PET-OMat-S+D3(BJ) (machine-learned potential) gives vacancy-ordered double perovskite Rb2SnBr6 (Fm-3m) (+0.5% biaxial strain in the (110) plane) a strain energy of 0.144 meV/atom and a mean biaxial stress (tension positive) of 0.135 GPa.
PBE gives zinc-blende GaAs (F-43m) a cell volume per atom of 24 Å^3/atom. Measurements on it find a volume of 22.59 Å³/atom (diffraction).
LAK gives cubic scandium dodecaboride (under biaxial strain of -0.75% in the (110) plane) a cell volume per atom of 8 Å^3/atom. Experimentally, unstrained ScB12 (Fm-3m) has a volume of 7.80 Å³/atom (diffraction).
PET-OMAD-S (machine-learned potential) gives S2 Se4 Sn3 (P-3m1, no. 164) (remark: doubtful: it includes the strain energy of another functional's geometry) a formation energy from the elements of -0.4 eV atom⁻¹.
r2SCAN+D3(BJ) gives Al2 La1 O6 Y1 (R32, no. 155) (+2.4% strain applied along the [11-20] axis) (remark: doubtful: the cells may differ in a second way, such as a distortion that only some of them made, so their differences needn't come from the stated change) a min. optical phonon freq. at Γ (imag. as negative) of -78.88 cm-1 and an average high-frequency dielectric constant of 4.153.
MACE-MPA-0 (machine-learned potential) gives K1 La1 O6 Sn2 (P4/mmm, no. 123) a formation energy from the elements of -2.3 eV atom⁻¹.
PBE gives Mn1 Na2 Sn1 Te4 (Cm, no. 8) a cell volume per atom of 30 Å^3/atom.
PBEsol predicts that BaPbZr2O6 (Cm) (-0.75% biaxial strain in the (100) plane) has a cell volume per atom of 14 Å^3/atom.